Computed values

With revPBE, we obtain for rock salt tin arsenide in Fm-3m, #225 a calculated E_gap of 0.0 eV. Calculations on TlGaTi2S6 in Pmm2 (-1.6% biaxial strain in the (001) plane) with PBE+rVV10L yield a calculated E_gap of 0.5 eV. Calculations on trigonal ordered Mg0.5Zn0.5O in P3m1, #156 with DFT (LDA) yield a calculated E_gap of 1.7 eV. In the lab, Mg0.5Zn0.5O (alloy, P63mc) shows a band gap of 4.5 eV (film). With DFT-PBEsol, we obtain for RuCoNi2Al5 in Pmm2 a calculated E_gap of 0.0 eV. With HSE06@PBE, we obtain for rhombohedral ordered Ge0.5Si2.5N4 in R-3m, #166 a calculated E_gap of 3.7 eV. With DFT (LDA), we obtain for B1 magnesium telluride (ε = +2% along [111], all other strain components zero) a calculated E_gap of 0.3 eV. When unstrained MgTe (phase not stated) is measured, the band gap is 3.49 eV. With DFT-PBEsol, we obtain for trigonal Y2ScN3 in P-3m1, #164 (fixed GdY2N3 cell) (remark: doubtful: the gap is so narrow that the bands may be crossed or inverted) a calculated E_gap of 0.1 eV. With DFT-PBE, we obtain for hexagonal PtLa3 in P6_3/mmc, #194 a calculated E_gap of 0.0 eV. Calculations on monoclinic Ru3W3P2 in Pm, #6 with DFT-r2SCAN yield a calculated E_gap of 0.0 eV. Calculations on ilmenite magnesium metastannate with DFT (LDA) yield a calculated E_gap of 2.4 eV. Experimentally, MgSnO3 (phase not stated) has an optical gap of 3.38 eV (film, direct allowed, spray-deposited from 1:1 Mg:Sn solution, annealed at 500 C, Tauc plot). With HSE06@PBE, we obtain for monoclinic B3AlP4 in Cm, #8 a calculated E_gap of 1.2 eV. With HSEsol, we obtain for Cu2CoSiS4 in I-42m a calculated E_gap of 1.8 eV. Calculations on In3GaTe2Se2 in F222 (+2% uniaxial strain along [001], other dimensions held) with DFT-HSE06 yield a calculated E_gap of 0.5 eV. Calculations on trigonal ordered Cd0.5Hg0.5O in P3m1, #156 with DFT-HSE06 yield a calculated E_gap of 0.0 eV. With DFT-PBE, we obtain for CrB-type AlZr a calculated E_gap of 0.0 eV. Experimentally, AlZr (Cmcm) has a band gap of 0 eV (metallic, no gap). With HSE06@PBE, we obtain for rhombohedral In2O3 (indium oxide) in R-3c, #167 (15 GPa) a calculated E_gap of 3.2 eV. Experimentally, In2O3 (corundum (α), R-3c) at ambient pressure has an optical gap of 3.7 eV.